ScI3 (R-3), sheet, 3 layers by vdW-DF2 -> VBM depth below vacuum 6.51 eV
FLaO4Te(110) surface (C2/m), slab thickness = 11.8 Å by HSE06 -> VBM depth below vacuum 9.98 eV
MgPbSe3Sn(11-20) surface (P3m1), slab thickness = 8.3 Å by LDA -> VBM depth below vacuum 5.04 eV
Se2Zr (R-3m), two-dimensional crystal, 4L by vdW-DF-cx -> VBM depth below vacuum 5.65 eV [experiment: Se2Zr (P-3m1): ionisation energy 6.12 eV (single crystal, (001) face, photoemission)]
AuCoF6, Ni substituting for Co in a sheet, 1 in 4 by HSE06 -> VBM depth below vacuum 10.33 eV
In2TeSe (P-3m1), sheet, 2 layers by r²SCAN+D3(BJ) -> VBM depth below vacuum 5.74 eV
CuScSrTe3(010) surface (P2_1/m), slab thickness = 4.2 Å by LDA -> VBM depth below vacuum 5.47 eV
Mg4Se5Zn(11-20) surface (R3m), slab thickness = 8.3 Å by HLE17 -> VBM depth below vacuum 7.37 eV
AlAsInP(010) surface (Cm), slab thickness = 4.1 Å by HSE06 -> VBM depth below vacuum 6.01 eV
Pb3S2Te3Zn2(010) surface (Cm), slab thickness = 6.1 Å by HISS+SOC -> VBM depth below vacuum 5.39 eV
SSn(001) surface (P4/nmm), slab thickness = 11.8 Å by LDA -> VBM depth below vacuum 4.56 eV [experiment: SSn (Pnma): ionisation energy 4.71 eV (single crystal, 300 K, XPS)]
LaO6SbZr(11-20) surface (P312), slab thickness = 8.1 Å by HSE12s -> VBM depth below vacuum 7.96 eV